| Crystal | Space group | Case | Theory | Remark | Calculated band gap [eV] | measured |
|---|---|---|---|---|---|---|
| half-Heusler HfNiSi | - | - | PBE | - | 0.7 | - |
| LuTaO4 | P-4m2 | at 6 GPa | GW (G0W0 from PBE) | doubtful: the step to a band edge, which was taken from another method's bands, may not hold here | 2.1 | - |
| Li3Mn3SbO8 | C2/m | +3.6% biaxial strain in the (001) plane | PBEsol | doubtful: the gap is so narrow that the bands may be crossed or inverted | 0.1 | - |
| TaNb3Co8 | R3m | +3% biaxial strain in the (0001) plane, other dimensions held | PBEsol | - | 0.0 | - |
| WMoS2Se2 | Pm | +2% biaxial strain in the (001) plane, other dimensions held | PBE+D3(BJ) | - | 0.7 | WMoS2Se2 (alloy, P63/mmc): optical gap 1.74 eV (nanostructure, UV-Vis absorbance) |
| Sc2AlN3 | P-3m1 | +0.8% uniaxial strain along [0001] | r²SCAN | - | 0.8 | - |
| HfO2 (hafnium oxide) | No. 164 | [11-20]–[0001] shear strain: +3.6% | GW (G0W0 from PBE) | - | 6.3 | unstrained HfO2 (phase not stated): band gap 5.6 eV |
| Al-W-Mo compound AlW2Mo3 | No. 6 | - | LDA | - | 0.0 | - |
| SrH2 (strontium hydride) | No. 62 | in the BaH2 lattice | PBE0@PBE | - | 4.8 | - |
| dolomite-type BaB2SnO6 | - | - | r²SCAN | - | 4.5 | - |
| GaAlO3 (gallium aluminum oxide) | No. 8 | +1.6% [001] uniaxial strain, lateral dimensions fixed | PBEsol | - | 3.0 | GaAlO3 (alloy, R-3c): band gap 6.45 eV (film, XPS energy-loss onset) |
| PtRu3Ge2Si2 | No. 38 | - | r2SCAN+rVV10 | - | 0.0 | - |